Benchmark for LaRhIn5 (P4/mmm)

Debye temperature: calculated: r²SCAN 260 K | measured: 245 K (calorimetric, specific heat)